Sc2NiAl3 (R-3m)
functional: MACE-MPA-0 (machine-learned potential)
frequency of the lowest Γ-point optical mode (negative values denote imaginary frequencies): 93.70 cm-1

In5Sb3S3 (Pmm2)
functional: PET-OMAD-S (machine-learned potential)
frequency of the lowest Γ-point optical mode (negative values denote imaginary frequencies): -36.81 cm-1

double perovskite Ba2CdWO6 (Fm-3m)
functional: LDA+U
frequency of the lowest Γ-point optical mode (negative values denote imaginary frequencies): -95.84 cm-1

Ca2Ir2Pb (Immm)
functional: PET-OMAD-S (machine-learned potential)
frequency of the lowest Γ-point optical mode (negative values denote imaginary frequencies): 59.07 cm-1

Na2InBiBr6 (R3)
functional: DFT-r2SCAN
frequency of the lowest Γ-point optical mode (negative values denote imaginary frequencies): 36.25 cm-1

Mn2Co3Ni5 (P4/mmm)
functional: MACE-MPA-0 (machine-learned potential)
frequency of the lowest Γ-point optical mode (negative values denote imaginary frequencies): 67.26 cm-1

Sr2ZnH6 (I4/mmm)
functional: PET-MAD-S 1.6 (machine-learned potential)
frequency of the lowest Γ-point optical mode (negative values denote imaginary frequencies): -318.4 cm-1

CuVF6 (R-3)
functional: DFT-PBEsol
frequency of the lowest Γ-point optical mode (negative values denote imaginary frequencies): 104.3 cm-1

RbLiHfF6 (P312)
functional: PET-MAD-S 1.6 (machine-learned potential)
frequency of the lowest Γ-point optical mode (negative values denote imaginary frequencies): 65.67 cm-1

Ba2NiAs2 (I4/mmm)
functional: PET-OMat-S (machine-learned potential)
frequency of the lowest Γ-point optical mode (negative values denote imaginary frequencies): 31.67 cm-1

TbPdC2 (Amm2)
functional: SevenNet-0 (machine-learned potential)
frequency of the lowest Γ-point optical mode (negative values denote imaginary frequencies): 103.2 cm-1

Ag2HgPbSe4 (Pmn21)
functional: SevenNet-0 (machine-learned potential)
frequency of the lowest Γ-point optical mode (negative values denote imaginary frequencies): 19.17 cm-1

BaScP2O8 (P-3m1)
functional: DFT-PBEsol
frequency of the lowest Γ-point optical mode (negative values denote imaginary frequencies): 55.41 cm-1

Zn3SnS4 (Pm-3m)
functional: PET-MAD-S 1.6 (machine-learned potential)
frequency of the lowest Γ-point optical mode (negative values denote imaginary frequencies): -55.58 cm-1

NaNCO (R3m), -2.4% biaxial strain parallel to (0001)
functional: DFT-PBEsol
frequency of the lowest Γ-point optical mode (negative values denote imaginary frequencies): 123.7 cm-1
mean high-frequency relative permittivity: 2.234
static refractive index n(0) averaged over directions: 1.495
optical anisotropy Δn (ne − no): 0.262
experiment: unstrained NaNCO (R3m): refractive index = 1.629 (powder, at 589 nm, along c, grain immersion)

Hf2Al2C (R-3m)
functional: DFT-HSE06
frequency of the lowest Γ-point optical mode (negative values denote imaginary frequencies): 94.34 cm-1